Calculated properties

PBEsol predicts that rock salt lithium chloride (Fm-3m, #225) has a cell volume per atom of 16.2 Å³ per atom. As measured, it has a volume of 17.00 Å³/atom (diffraction).
PET-MAD-S 1.6 (machine-learned potential) predicts that the (11-20) PbCdSeTe surface (R3m, #160) (d_slab = 4.2 Å) has an E_surf of 0.16 J/m^2.
rev-vdW-DF2 gives a 2D sheet of TaSnSe4 (P2/m, #10) (1 layer thick) a ΔE_f of -0.45 eV per atom.
PBEsol predicts that WMo (Cmmm, #65) has a ΔE_f of 0.00 eV per atom.
r2SCAN gives Sn_Ga in fluorite-type AuGa2 (1 in every 16 substituted) a lattice parameter a of 6.140 Å, an average of the 4 shortest interatomic distances from the doping site of 2.732 Å and a per-atom volume change ΔV/V_0 of 1.891 %.
PBE predicts that the (001) rock salt hafnium nitride surface (d_slab = 4.5 Å) (remark: doubtful: it includes the strain energy of another functional's geometry) has an E_surf of 1.37 J/m^2.
optB86b-vdW gives a sheet of MoSeTe (P63mc) (1 layer) (remark: doubtful) an electron affinity (EA) of 4.29 eV.
LDA gives NbMo3Te8 (Pm, #6) a near-Fermi-level density of states (DOS, window half-width ≈ 0.4 eV) of 0.355 states/eV per atom.
HSE06@PBE gives Bi2OS2 (P4/nmm) a calculated minimum vertical band gap of 1.174 eV. In the lab, it shows an optical gap of 0.99 eV (from a Tauc plot that assumes a direct transition, at an unstated temperature, by diffuse reflectance, on a powder).
PBE gives the (100) surface of In5P4As (Imm2) (6.4 Å film) an average nearest-neighbour interatomic distance of 2.571 Å, a vertical distance between the film's topmost and bottommost nuclei of 4.885 Å and a shortest interatomic distance d_min of 2.541 Å.
PBEsol gives the (100) TaNb surface (P2_1/m, #11) (d_slab = 8.4 Å) an E_surf of 2.77 J/m^2.
PET-OMat-S (machine-learned potential) predicts that RbFeCl3 (P6_3/mmc, #194) has a cell volume per atom of 26.8 Å³ per atom.
r2SCAN+D3(BJ)-ATM predicts that a neutral Pd vacancy (site 1 of 3) in ZrAl3-type Pd3Tl (I4/mmm) (32-atom cell, Pd-rich) (remark: doubtful: it includes the strain energy of another functional's geometry) has an E_form of 1.12 eV.
PBE gives Sn_Si in B2 ruthenium monosilicide (1 in every 16 substituted) a near-Fermi-level density of states (DOS, window half-width ≈ 0.4 eV) of 0.174 states/eV per atom.
PET-OMat-S (machine-learned potential) gives SnSi6C7 (R3m) a Hill-averaged shear modulus G_H of 149.7 GPa, a modulus of elasticity (Hill average) of 354.2 GPa, an elastic stiffness constant C11 of 401.9 GPa, an elastic stiffness constant C12 of 85.87 GPa, an elastic stiffness constant C13 of 57.66 GPa and an elastic stiffness constant C33 of 470.6 GPa.
PBE+D3(BJ) gives VSnS3Se (Cm, #8) a lattice parameter a of 12.74 Å, a b-axis length of 3.461 Å, a c of 6.374 Å, a density of 4.631 g/cm3, an average nearest-neighbour interatomic distance of 2.424 Å and a conventional-cell β of 118.4 degrees.
PET-OMAD-S (machine-learned potential) predicts that Bi2Se2IBr (Pmn2_1, #31) has a B_0 of 17 GPa.
PBE+D3(BJ) gives NbOBrI (C2) an average layer-to-layer distance of 6.915 Å.
PBE+D3(BJ) predicts that a sheet of HfSnS3Se (Cm) (2 layers) (remark: doubtful: the gap is so narrow that the bands may be crossed or inverted) has a calculated band gap E_g of 0.13 eV.
r2SCAN gives Pb2PF (R-3m, #166) a calculated band gap E_g of 0.00 eV.
r2SCAN predicts that the (001) LuNi4P2 surface (P4_2/mnm, #136) (d_slab = 5.3 Å) (remark: doubtful: it includes the strain energy of another functional's geometry) has an E_surf of 2.03 J/m^2.
HSE06 gives the (010) In3PAsSb surface (Cm, #8) (d_slab = 4.4 Å) a VBM depth below vacuum of 5.48 eV.
PBEsol gives P substituting for Se in Mg4SeTe3 (P-4m2) (1 in 4) a total spin moment per cell of 1.003 μ_B and a maximum local spin moment of 0.267 μ_B.
PBEsol predicts that the (001) surface of In2O3 (C2/m) (13.2 Å film) has an E_surf of 0.87 J/m^2.